First-principles data

Within the study of a defect (r2SCAN, against HSE06's band edges, with one trapped carrier's self-interaction removed), an In-on-Zr substitution in Ti₃Zr₅Pb₈O₂₄ (Pm) is found to have a formation energy of the defect with the Fermi level at mid-gap, under growth conditions that favour it of -0.10 eV.
Within r2SCAN meta-GGA, HfZrSb (Pnma) is found to have a density ρ of 9.73 g/cm^3, a ΔE vs. competing phases of 1 meV per atom, an atomisation energy per atom of 5.53 eV/atom and a DOS(EF) of 0.75 per eV per atom.
Ti₃Te₄ (C2/m) was studied in r2SCAN meta-GGA, where its total magnetic moment per atom equals 0.57 μB per atom.
CdAg₂GeTe₃Se (P1) was studied in HSE06 hybrid DFT, where its calculated band gap equals 0.92 eV.
Ti₄CsS₈ (R-3m) was studied in r2SCAN meta-GGA, where its modulus of rigidity equals 16 GPa and its modulus of elasticity in tension equals 39 GPa.
Within DFT (PBEsol), Cr₄₇MoC₄₈ (P-62m) is found to have a density ρ of 6.66 g/cm^3, a ΔE vs. competing phases of 48 meV per atom and a DOS(EF) of 0.31 per eV per atom.
BiYTe₃ (R-3m) was studied in r2SCAN+rVV10, where its cell volume per atom equals 35.0 Å3/atom.
The (010) surface of CdZn2O3 (Cc) was studied in the study of adsorption in HSE06 (starting from r2SCAN's structures) (remark: at this coverage), where its HSE06 adsorption energy of H equals -0.16 eV.
tetragonal barium peroxide was studied in a search for hops corrected in HSE06 (with a learned potential, which alone relaxed some or all structures), where its HSE06 migration barrier of interstitial Cu along the lowest-energy path equals 0.157 eV.
A (1 0 0)-oriented surface of InPtMg (Pnma) was studied in r2SCAN+rVV10, where its work function Φ equals 3.42 eV.
A (0001)-oriented surface of BiCuSr (P6₃/mmc) was studied in RPBE, where its RPBE E_ads(O₂, molecular) equals -3.62 eV.
Within r2SCAN meta-GGA, AgMgDy (P-62m) is found to have a modulus of rigidity of 19 GPa and a modulus of elasticity in tension of 52 GPa.
A (1 1 2)-oriented surface of Zr₂Sb (I4/mmm) was studied in r2SCAN meta-GGA, where its work function Φ equals 3.81 eV.
Mn in dilute solid solution in RhRu₅ (Cm) was studied in r2SCAN meta-GGA, where its dissolution energy of manganese equals -0.20 eV, its enthalpy of solution of Mn at saturation equals 0.65 eV and its Mn impurity relaxation volume Ω_rel equals -0.1 Å3.
Within RPBE, the (114) surface of Fe3Ni12Ge (P4/mmm) (remark: on (114), next to Fe and Ni) is found to have an E_ads(dissociated H₂O, adjacent fragments, RPBE) of -0.23 eV.
Ti₄Zr₄Pb₇SrO₂₄ (Fmm2) was studied in r2SCANh, where its cell volume per atom equals 13.4 Å3/atom.
Within the study of doping limits (r2SCAN, against HSE06's band edges), strontium dialuminate (C2/c) is found to have an n-type doping limit (E_CBM − EF) of -0.48 eV.
Within RPBE, Mo₅W₄ (I4/mmm) is found to have a ΔE_H (RPBE) of -0.63 eV, a ΔE_N (RPBE) of -1.68 eV and a RPBE adsorption energy difference E_ads(H) − E_ads(N) of 1.04 eV.
Within r2SCAN+rVV10, Pd8Si (I4/mmm) is found to have an elongation of the crystal's equilibrium form of 1, a flatness of the Wulff construction of 1, an area fraction of the dominant facet family in the Wulff shape of 39 %, a surface energy weighted by Wulff facet area fractions of 1.81 J/m^2, an E_f of a 5 nm nanoparticle of 0.003 eV/atom and a Wulff shape sphericity Ψ of 0.96.
Pb₄Se₃S (P4/mmm) was studied in r2SCAN+rVV10, where its total magnetic moment per atom equals 0.00 μB per atom.
Measurements on BaZnBO3F (P-6) find a volume of 13.59 Å³/atom (diffraction). Within r2SCAN+rVV10, BaZnBO₃F (P-6) is found to have a cell volume per atom of 13.4 Å3/atom.
Within r2SCAN meta-GGA, CeRbTe₂ (R-3m) is found to have a density ρ of 4.90 g/cm^3, a ΔE vs. competing phases of -144 meV per atom and an atomisation energy per atom of 4.02 eV/atom.
Experimentally, Zn3MgO4 (alloy, P63mc) has a band gap of 3.83 eV (film, optical absorption). Zn₃MgO₄ (Cm) was studied in DD-RSH-CAM with spin-orbit coupling, where its calculated band gap equals 4.75 eV.
Within r2SCAN+rVV10, Sc₂SbTe (R-3m) is found to have a total magnetic moment per atom of 0.00 μB per atom.
Within G₀W₀@r2SCAN, cesium iodate (R3m) is found to have a calculated direct–fundamental quasiparticle gap difference (G₀W₀, electron–hole interaction neglected) of 0.00 eV.
Ca2Ga3 (Fdd2) was studied in BEEF-vdW, where its cell volume per atom equals 23.9 Å3/atom.
In the lab, Ca5Al6O14 (Cmc21) shows a volume of 12.70 Å³/atom (diffraction). C5A3 (pentacalcium trialuminate) was studied in HSE06 hybrid DFT, where its cell volume per atom equals 12.8 Å3/atom.
In the lab, Sn6Mn6Er (P6/mmm) shows a saturation moment per atom of 0.3 μB (4.2 K, high-field free-powder magnetisation). Within r2SCAN meta-GGA, Sn₆Mn₆Er (P6/mmm) (remark: 4f moments left out) is found to have a total magnetic moment per atom of 0.00 μB per atom.
Within r2SCAN meta-GGA, the neutral O vacancy in Bi₄O₉B₂ (P2₁/c) is found to have a M_tot(with vacancy) − M_tot(pristine) of 0.00 μB.
Ta2VC3 (C2/m) was studied in DFT (PBEsol), where its bulk modulus equals 330 GPa.
NbHoB₄ (Pbam) was studied in r2SCAN meta-GGA, where its bulk modulus equals 213 GPa.
AlAu₁₅Ag₄₀ (P1) was studied in DFT (PBEsol), where its modulus of rigidity equals 36 GPa and its modulus of elasticity in tension equals 99 GPa.